formula & symmetry & system & method & remark & calculated band gap Eg [eV] & lab value \\
\hline
MoNi3 & Pmmn & -1.2% biaxial strain in the (010) plane & r2SCAN & - & 0.0 & - \\
LiAg2SbCl6 & R3 & - & PBEsol & - & 2.8 & - \\
CsSnH & P21/m & - & HSE03 & - & 0.9 & - \\
HP3-silicon disulfide & - & - & LDA & - & 3.1 & - \\
alpha-cesium lead bromide & - & - & HSE06@PBE & - & 2.1 & - \\
MgZnO2 & R-3m & - & PBEsol & - & 2.5 & MgZnO2 (alloy, P63mc): band gap 4.5 eV (film) \\
C5H4N2O2 & P2_1/m, no. 11 & ε = -3% along [010], all other strain components zero & DD-RSH-CAM & - & 6.4 & - \\
BaSrScBiO6 & R3, no. 146 & - & AK13 & - & 2.5 & - \\
C6H5I2N & P2_12_12_1, no. 19 & - & r2SCAN+D3(BJ) & - & 3.0 & - \\
HfZrTi2Si8 & Pm & +1.6% biaxial strain in the (100) plane & r2SCAN & - & 0.0 & - \\
Ag6Si & R-3m, no. 166 & - & HSEsol & - & 0.0 & - \\
BaSr2Lu2O6 & I4/mmm & on the lattice of BaSr2Sc2O6 & HSE06 & - & 4.0 & - \\
NaRhSe2 & R-3m, no. 166 & - & r2SCAN & - & 0.9 & - \\
TaCo4 & I4/m & - & SOGGA11 & doubtful: it relaxed to a cell whose proportions differ from the given one's by over 8% & 0.0 & - \\
SnSbSe2 & P2_1/m, no. 11 & - & HSE06 & - & 0.0 & - \\
TiSnPt2S8 & C2/m, no. 12 & under uniaxial strain of +0.8% in the [001] direction & r2SCAN & - & 0.6 & - \\
Ge3SbO4F3 & P1, no. 1 & - & HLE16 & - & 2.1 & - \\
Pb2STe & R-3m & R-3m order with 38% unlike pairs & HSE06 & - & 0.9 & - \\
CrMnAl2 & P4/mmm, no. 123 & - & HSE06 & - & 0.0 & - \\
Sc6S2Se2Te5 & C2/m, no. 12 & P = 1 GPa & MS-PBEl & - & 0.6 & - \\
Ba3As2Sb & P-62m, no. 189 & - & r2SCAN & - & 0.4 & - \\
nitinol & P4/nmm, no. 129 & - & GW (G₀W₀@PBEsol) & - & 0.0 & TiNi (phase not stated): band gap 0 eV (metallic, no gap) \\
LiScTe2 & Pmma, no. 51 & - & M06-SX & - & 0.2 & - \\
yttrium fluorosulfide & P4/nmm, no. 129 & cell parameters taken from NdSF & HSE06 & - & 2.5 & - \\
MgPb3Se2Te2 & R3m, no. 160 & biaxially strained by -3% in the (10-10) plane & AK13 & - & 1.5 & - \\
WMoTe4 & - & sheet & PBEsol & - & 0.0 & - \\
Ba2Sr2TiGeS8 & Pm, no. 6 & - & PBEsol & - & 2.0 & - \\
gallium niobate & P1, no. 1 & P1-ordered, unlike-pair fraction 62% & HSE06 & - & 3.6 & - \\
Sc6WO12 & R-3 & +1% uniaxial strain along [1-100] & HSE06 & - & 4.7 & - \\
Sr2Tl2Se5 & Ima2, no. 46 & - & HSE06 & - & 0.0 & - \\
CuAgGa2Se4 & C2, no. 5 & - & PBEsol+D3(BJ) & doubtful: the gap is so narrow that the bands may be crossed or inverted & 0.1 & - \\
La3Al15Zr5O37 & Cc, no. 9 & cell parameters taken from La3Al15Ti5O37 & PBEsol & doubtful: the cell isn't fully relaxed & 3.7 & - \\